Calculated properties

| Formula | Space group | Case | Functional | Remark | Result | expt. |
|---|---|---|---|---|---|---|
| trigonal Cd<sub>4</sub>HgZnS<sub>6</sub> | #156 | - | RS-DDH | - | computed electronic band gap 1.84 eV | - |
| tetragonal ordered BaSe<sub>0.8</sub>Te<sub>0.2</sub> | #87 | in the unit cell of Sr<sub>5</sub>Se<sub>4</sub>Te | r²SCAN0 | - | computed electronic band gap 3.14 eV | - |
| orthorhombic ordered Ga<sub>0.75</sub>Al<sub>0.25</sub>P<sub>0.25</sub>As<sub>0.75</sub> | #38 | under biaxial strain of +0.75% in the (001) plane | DD-PBE0 | - | computed electronic band gap 1.38 eV | - |
| CuInGa4Se8 | P-42m | - | PBEsol | - | electron effective mass 0.08 m₀ | - |
| RbCaH2F | P4/mmm | - | N12 | without LO-TO splitting | highest optical phonon frequency at Γ 1097 cm^-1 | - |
| L21 Co<sub>2</sub>FeAl | - | uniaxial strain ε = -3.6% along [001] | PBEsol | - | D(E) averaged from about 0.2 eV below to about 0.2 eV above E<sub>F</sub> 0.300 states/eV per atom; ⟨v<sub>F</sub>⟩ 5.576 10⁵ m/s; spin polarization ratio near the Fermi energy 42.55 %; maximum local spin moment 2.717 Bohr magnetons; E<sub>strain</sub> 8.618 meV/atom; uniaxial stress (+ tensile, − compressive) -7.074 GPa | CoFe0.5Al0.5 (Pm-3m): ordered moment = 2.68 μB (film, 10 nm, for Fe, 300 K, XMCD sum rules) |
| RbK4AuP2 | R-3m | - | PBEsol | - | electron effective mass 0.26 m₀ | - |
| orthorhombic Mg<sub>2</sub>InPN<sub>4</sub> | #31 | - | r²SCAN | - | formation energy from the elements -0.86 eV per atom | - |
| triclinic Mg<sub>6</sub>SO<sub>3</sub>Se<sub>2</sub> | #1 | - | r²SCAN+rVV10 | - | average volume per atom 17.1 Å3/atom | - |
| tetragonal VRh<sub>2</sub>Ni | #123 | - | HSE06 | - | softest optical mode frequency at q = 0 (negative if unstable) 125.5 cm^-1 | - |
| tetragonal LaTaAsO | #129 | in the unit cell of LaTaPO | MACE-MPA-0 (machine-learned potential) | - | softest optical mode frequency at q = 0 (negative if unstable) 58.50 cm^-1 | - |
| rhombohedral Ag<sub>2</sub>SiTeO<sub>6</sub> | #146 | - | r²SCAN | doubtful | static ε<sub>r</sub> 10.8 | - |
| tetragonal Co<sub>4</sub>Ni<sub>5</sub> | #139 | - | HSE06 | - | D(E) averaged from about 0.2 eV below to about 0.2 eV above E<sub>F</sub> 0.249 states/eV per atom; spin polarization ratio near the Fermi energy -14.29 %; maximum local spin moment 2.037 Bohr magnetons | - |
| monoclinic Ba<sub>2</sub>Bi<sub>2</sub>O<sub>2</sub>Se<sub>3</sub> | #12 | - | PBEsol | - | Hill-averaged shear modulus G<sub>H</sub> 23.37 GPa; isotropic Young's modulus in the Voigt–Reuss–Hill (VRH) scheme 59.18 GPa; isotropic Poisson ratio (VRH) 0.266; longitudinal wave velocity of the polycrystalline aggregate 3.268 km/s; aggregate shear-wave velocity V<sub>S</sub> 1.845 km/s | - |
| rhombohedral Lu<sub>3</sub>Se<sub>2</sub>SF<sub>3</sub> | #155 | - | r²SCAN | - | average volume per atom 16.9 Å3/atom | - |
| LiLaO2 | R-3m | - | MS2 | - | computed electronic band gap 3.36 eV | - |
| cubic NaTl<sub>2</sub>AlF<sub>6</sub> | #225 | - | SevenNet-l3i5 (machine-learned potential) | - | formation energy from the elements -2.80 eV per atom | - |
| LiVS3 | Cm | - | PBEsol | without LO-TO splitting | highest optical phonon frequency at Γ 545 cm^-1 | - |
| cubic FeRhCoSi | #216 | - | PBEsol | - | softest optical mode frequency at q = 0 (negative if unstable) 150.0 cm^-1 | - |
| tetragonal Ca<sub>4</sub>Cl<sub>3</sub>FAt<sub>4</sub> | #121 | - | HSE06+D3 | - | calculated density 5.061 g cm⁻³; mean distance to the closest neighbouring atom 2.870 Å; a 6.236 Å; c lattice constant 18.99 Å; average distance between F and its 4 nearest neighbours 2.542 Å; average distance between Cl and its 4 nearest neighbours 2.771 Å | - |
| cubic AuAl | #198 | - | r²SCAN+SOC | - | computed electronic band gap 0.00 eV | AuAl (phase not stated): band gap = 0 eV (metallic, no gap) |
| orthorhombic ordered Mg<sub>0.25</sub>Cd<sub>0.75</sub>Se<sub>0.25</sub>Te<sub>0.75</sub> | #25 | uniaxial strain ε = -2% along [010] | PBEsol | doubtful | static ε<sub>r</sub> 10.6 | - |
| epsilon-FeSi-type NiSi | - | uniaxial strain ε = +1.2% along [111] | HSE06 | - | computed electronic band gap 0.00 eV | unstrained NiSi (Pnma): band gap = 0 eV (metallic, no gap) |
| orthorhombic N<sub>3</sub>Cl | #36 | - | PET-OMAD-S+D3(BJ) (machine-learned potential) | doubtful: it relaxed to a cell whose proportions differ from the given one's by over 8% | average volume per atom 16.5 Å3/atom | - |